First-principles data

| compound | symmetry | functional | result | observed |
|---|---|---|---|---|
| clinopyroxene SrCoGe2O6 | - | Boltzmann equation in r2SCAN+U | share of the lattice thermal conductivity that is tunnelling between modes at 300 K by the Boltzmann equation in r2SCAN+U 8.44 %; mean width of the phonons, as a share of their frequency, in r2SCAN+U at 300 K 1.9 % | - |
| MgNi2O4 | I41/amd | Boltzmann equation in r2SCAN+U | share of the lattice thermal conductivity that is tunnelling between modes at 300 K by the Boltzmann equation in r2SCAN+U 2.30 %; mean width of the phonons, as a share of their frequency, in r2SCAN+U at 300 K 0.9 % | - |
| O3-NaCoO2 | - | Boltzmann equation in r2SCAN+U | share of the lattice thermal conductivity that is tunnelling between modes at 300 K by the Boltzmann equation in r2SCAN+U 0.45 %; ratio of the lattice thermal conductivity in r2SCAN+U at 300 K in the best direction to that in the worst 3.29; lattice thermal conductivity in r2SCAN+U at 300 K in the worst direction 16.11 W/(m K); mean width of the phonons, as a share of their frequency, in r2SCAN+U at 300 K 0.8 %; mean lattice thermal conductivity at 300 K by the Boltzmann equation in r2SCAN+U 40.71 W/(m K) | thermal conductivity = 37 W/(m K) (in the basal plane, 300 K) |
| monoclinic Ca2TaMoO6 | P2_1/m, No. 11 | Boltzmann equation in r2SCAN+U | share of the lattice thermal conductivity that is tunnelling between modes at 300 K by the Boltzmann equation in r2SCAN+U 9.37 %; mean width of the phonons, as a share of their frequency, at 300 K by the Boltzmann equation in r2SCAN+U 1.83 % | - |